Calculated properties

formula & space group & case & experiment & functional & remark & computed band gap [eV] \\
\hline
FePt & Pm-3m & - & FePt (P4/mmm): band gap = 0 eV (metallic, no gap) & AM05 & not the ground state & 0.00 \\
HfReS2Se2 & P-6m2 & +2.4% biaxial strain in the (0001) plane & - & rev-vdW-DF2 & - & 0.00 \\
ordered Hf$_{0.5}$Ti$_{0.5}$C & Pmmn & - & - & PBE & - & 0.00 \\
ordered CdSe$_{0.5}$Te$_{0.5}$ & P3m1 & - & - & HSE06@PBE & - & 0.85 \\
ZnO & P4$_{2}$/mnm & under uniaxial strain of -2.25% in the [100] direction, other dimensions fixed & unstrained ZnO (phase not stated): band gap = 3.2 eV (probably optical gap) & PBEsol & - & 0.73 \\
BaTi$_{2}$SnO$_{6}$ & Fm-3m & - & - & TPSS & - & 1.46 \\
ZrSi$_{5}$N$_{8}$ & I-4 & -0.8% axial strain in the [100] direction & - & GFN1-xTB (tight binding) & - & 1.84 \\
Mg$_{2}$Cd$_{4}$Se$_{3}$Te$_{3}$ & P3m1 & - & - & HSE06@PBE & - & 1.30 \\
C & R-3m & biaxial ε$_{∥}$ = +1.2%, (0001) plane & unstrained C (diamond, Fd-3m): band gap = 5.47 eV & vdW-DF2 & - & 0.00 \\
PbSnO$_{2}$ & Cmc2$_{1}$ & under 1.5 GPa & - & LDA & - & 1.24 \\
4H-SiC & - & - & band gap = 3.26 eV (4H, 300 K) & HSE06@PBE & - & 3.18 \\
Ta$_{2}$WRu & P4/mmm & -3% axial strain in the [110] direction & - & LDA & - & 0.00 \\
GaAlAsSb & P3m1 & +0.8% axial strain in the [0001] direction & - & GW (G0W0 from PBE) & - & 0.76 \\
rock-salt InN & - & - & InN (wurtzite, P63mc): band gap = 0.7 eV (298 K, approximate) & PBE & doubtful: so small a gap may close between the k-points & 0.04 \\
LaSH & P4/nmm & - & - & HSE06 & - & 0.75 \\
cubic Laves phase TaCo$_{2}$ & - & +3.6% axial strain in the [001] direction & - & LDA & - & 0.00 \\
AgSrAsS3 & Cc & - & - & HSE06@PBE & - & 2.99 \\
W3MoS3Se5 & P3m1 & -2% uniaxial strain along [11-20] & - & HSE06@PBE & - & 0.84 \\
VOCl & Pmmn & - & band gap = 2.0 eV (orthorhombic layered oxyhalide (FeOCl type), optical absorption) & r2SCAN+D3(BJ) & - & 0.19 \\
PbNdZnTaO$_{6}$ & F-43m & under 20 GPa & - & B3LYP & doubtful: the step to a band edge, which was taken from another method's bands, may not hold here & 0.63 \\
WMoO6 & Pmm2 & +3% uniaxial strain along [100] & - & PBE & - & 0.17 \\
Ba$_{2}$SrCaTi$_{4}$O$_{12}$ & I4/mmm & biaxial ε$_{∥}$ = -2%, (110) plane & - & r2SCAN+rVV10 & - & 2.23 \\
Zn$_{2}$Sn$_{2}$S$_{3}$Se & Pm & - & - & rev-vdW-DF2 & - & 0.00 \\
ScLaO$_{3}$ & R32 & - & ScLaO3 (Pnma): band gap = 6.0 eV (onset of optical conductivity) & HSE06 & - & 5.37 \\